Calculated properties

With GW (G0W0@r2SCAN), we obtain for vacancy-ordered double perovskite cesium hexachloroplatinate (Fm-3m) (ε_[110] = +1.6%, uniaxial) a calculated bandgap of 4.56 eV. Experiment gives unstrained Cs2PtCl6 (Fm-3m) an optical gap of 2.16 eV (powder).

With HSE06, we obtain for Fr9Bi2Sb (Immm) a calculated bandgap of 0.18 eV.

Calculations on C6H8As2O4 (P2_1/c) with M06-SX yield a calculated bandgap of 0.00 eV.

With HSE06+D3, we obtain for C7H5Br2NO2 (P-1) a calculated bandgap of 3.81 eV.

Calculations on Rb2Pt3S4 (Fmmm) (-3% equibiaxial strain in (001)) with GW (G0W0@PBE) yield a calculated bandgap of 2.17 eV.

Calculations on Mn2CP2O2 (C2/m) with LDA yield a calculated bandgap of 0.00 eV.

Calculations on V5IrSi2 (P-4m2) with LDA yield a calculated bandgap of 0.00 eV.

With r2SCAN+rVV10, we obtain for Na2IrF6 (sodium hexafluoroiridate(IV)) (P-31m) (P = 5 GPa) a calculated bandgap of 0.39 eV.

With r²SCAN, we obtain for CrPt3 (P63/mmc) (spins parallel) a calculated bandgap of 0.00 eV.

Calculations on Hg3Zn2S2Te3 (Imm2) with BEEF-vdW yield a calculated bandgap of 0.00 eV.

With GW (G0W0@r2SCAN), we obtain for Ag2ZnSiSSe3 (Cm) (+2.4% equibiaxial strain in (001)) a calculated bandgap of 1.81 eV.

With PBEsol+DMFT, we obtain for Mn2Ga2Si (P-3m1) (-3% equibiaxial strain in (0001)) a calculated bandgap of 0.00 eV.

With HSE06, we obtain for CdSnAs2 (cadmium tin arsenide) (Pmn2_1) a calculated bandgap of 0.00 eV. In experiments on CdSnAs2 (chalcopyrite, I-42d), the band gap is 0.23 eV (infrared absorption).

With HSE06, we obtain for PbSiN2 (I-42d) (using the CaSiN2 cell parameters) a calculated bandgap of 0.94 eV.

Calculations on Nb2Ta4Mo3 (P-3m1) with HSE06 yield a calculated bandgap of 0.00 eV.

Calculations on Ni3N (nickel nitride) (P6_322) (+1% axial strain along [1-100] at fixed cross-section) with PBEsol yield a calculated bandgap of 0.00 eV.

Calculations on Sc4SiGeO10 (I-4m2) (sheared by +1.5% between the [110] and [001] axes) with RS-DDH yield a calculated bandgap of 5.41 eV.

With HSE06, we obtain for YFe3B4O12 (R32) (P = 16 GPa) a calculated bandgap of 3.48 eV.

Calculations on InAlPAs (P3m1) (+3% axial strain along [1-100] at fixed cross-section) with M11 yield a calculated bandgap of 5.52 eV.

With vdW-DF2, we obtain for PuPt2Si2 (P4/nmm) (+0.5% equibiaxial strain in (001)) (remark: not the ground state) a calculated bandgap of 0.00 eV.

With LDA, we obtain for WFeNi6 (P4/mmm) (P = 7.5 GPa) a calculated bandgap of 0.00 eV.

With rVV10, we obtain for C2H6Cd (P2_1/c) (P = 0.5 GPa) a calculated bandgap of 3.48 eV.

With PBEsol, we obtain for Hf5Pb (Cmmm) a calculated bandgap of 0.00 eV.

With LDA, we obtain for SrS (Pm-3m) a calculated bandgap of 1.57 eV. Experiment gives SrS (Fm-3m) a band gap of 4.1 eV (298 K).